| Formula | Symmetry | Case | Functional | Remark | Result | measured |
|---|---|---|---|---|---|---|
| zinc-blende gallium(III) phosphide | No. 216 | - | PBEsol+D3(BJ) | - | static dielectric constant 12.3 | static permittivity 11.1 (zincblende, 300 K) |
| cubic CoTi | No. 221 | - | PBE | - | density of states within about 0.2 eV of the Fermi energy 0.862 states/eV per atom; Fermi-surface average of v_F 3.481 10⁵ m/s; arithmetic mean of the Voigt and Reuss shear moduli 68.50 GPa; aggregate Young's modulus Y (VRH) 180.6 GPa; C11 257.4 GPa; C12 119.1 GPa | shear modulus 54 GPa, Young's modulus 143 GPa, C11 203 GPa (rectangular parallelepiped resonance), C12 129 GPa (rectangular parallelepiped resonance) |
| FeCoB2 | P21/m | - | PBEsol | - | minimum first-shell distance around Co 2.087 Å; d_max from Co to its first coordination shell 2.109 Å | - |
| trigonal ordered Sn0.25Si0.75O2 | No. 143 | - | SevenNet-0 (machine-learned potential) | - | ΔE_f -2.45 eV per atom | - |
| CdSnSeTe | Pmm2 | on the lattice of CdZnSeTe | LDA | without LO-TO splitting | top zone-centre optical mode 270 cm^-1 | - |
| Ga4TeSeS2 | P3m1 | - | r2SCAN+D3(BJ)+SOC | - | electron band mass 0.19 m0 | - |
| orthorhombic BaSrSnTiO6 | No. 25 | - | PW91 | - | hole eff. mass (directional harmonic avg.) 1.115 m0 | - |
| hexagonal ordered Cd0.5Zn0.5Se | No. 186 | biaxially strained by -1.5% in the (0001) plane | PET-OMat-S (machine-learned potential) | - | E_strained − E_unstrained 3.385 meV per atom; direction-averaged in-plane stress σ_ip (positive for tension) -1.372 GPa | - |
| orthorhombic ScAlTe2H2 | No. 25 | - | LDA | - | ΔE_f -0.50 eV per atom | - |
| hexagonal WCoGe | No. 189 | FM ordering | PBE | - | magnetic moment 0.33 Bohr magnetons per atom | - |
| Y4Mn3ZnO12 | P-1 | - | PBE+U | - | magnetic moment 0.55 Bohr magnetons per atom | - |
| trigonal SnSi5C6 | No. 156 | - | PET-OMat-S (machine-learned potential) | - | cell volume per atom 11.4 A^3/atom | - |
| tetragonal CeRhCd2In3 | No. 115 | - | PBEsol | - | cell volume per atom 22.5 A^3/atom | - |
| tetragonal ordered PdGe0.5Si0.5 | No. 123 | P = 8 GPa | PBE | - | unit-cell parameter a 2.977 Å; c 6.551 Å; crystallographic density D_x 8.966 g/cm3; avg. NN distance r_NN 2.610 Å; mean distance between the palladium site and the 13 closest atoms 2.781 Å | - |
| monoclinic Hf3C2N | No. 12 | - | r2SCAN | - | cell volume per atom 12.1 A^3/atom | - |
| Mo2GeO2 | - | atomically thin sheet | PBEsol | - | density of states within about 0.2 eV of the Fermi energy 0.952 states/eV per atom | - |
| trigonal ScYO3 | No. 156 | - | PBE | - | cell volume per atom 12.6 A^3/atom | - |
| O3-type sodium thiochromite | - | - | PET-OMat-S (machine-learned potential) | - | cell volume per atom 18.1 A^3/atom | volume 17.77 Å³/atom (300 K, diffraction) |
| CoPdMn | P-3m1 | - | PBEsol | not the ground state; doubtful | density of states within about 0.2 eV of the Fermi energy 1.319 states/eV per atom; highest spin moment of any atom 3.257 μ_B | - |
| monoclinic PtHgO2 | No. 14 | +2% uniaxial deformation along [010] | PBE | - | computed minimum direct band gap 0.947 eV | - |
| cubic antiperovskite Ca3NP | - | - | PBEsol | - | incompressibility 68 GPa | - |
| orthorhombic CsSnI2Br | No. 74 | ordered Imma structure | PBEsol | - | cell volume per atom 43.4 A^3/atom | - |
| hexagonal NaTlO | No. 186 | biaxially strained by +0.5% in the (0001) plane | WC | - | electron band mass 0.26 m0 | - |
| orthorhombic SnPN3 | No. 38 | - | LDA | - | cell volume per atom 13.7 A^3/atom | - |
| GaSe | - | sheet, -1% uniaxial strain along a shortest lattice vector | PW91 | - | conduction band minimum below the vacuum level 4.01 eV | - |
| rhombohedral ordered LiTa0.5Nb0.5O3 | No. 146 | biaxially strained by +0.8% in the (0001) plane | LDA | doubtful | electron band mass 1.14 m0 | - |
| trigonal In2SSe2 | No. 156 | - | MACE-MPA-0+D3(BJ) (machine-learned potential) | - | ΔE_f -0.57 eV per atom | - |
| SnPbZr2O6 | Pmm2 | - | WC | doubtful: it includes the strain energy of another functional's geometry | ΔE_f -2.51 eV per atom | - |
| InGaAlAs3 | P3m1 | - | PET-OMat-S (machine-learned potential) | - | ΔE_f -0.32 eV per atom | - |
| hexagonal Co2Ge | P63/mmc | - | PBEsol | - | density of states within about 0.2 eV of the Fermi energy 1.063 states/eV per atom | - |
| trigonal Sn3SSe5 | No. 156 | +2% (0001) biaxial strain, out-of-plane dimension fixed | HSE06@PBE | - | computed bandgap energy 1.06 eV | unstrained Sn3SSe5 (alloy, P-3m1): optical gap 1.41 eV (300 K, piezoreflectance) |
| cubic Li2PdIn | No. 216 | +2.25% uniaxial deformation along [111] | PBEsol | - | unit-cell parameter a 6.330 Å; crystallographic density D_x 6.161 g/cm3; avg. NN distance r_NN 2.720 Å; minimum first-shell distance around Pd 2.716 Å; d_max from Pd to its first coordination shell 2.813 Å; ⟨ε_⊥⟩ -0.549 % | - |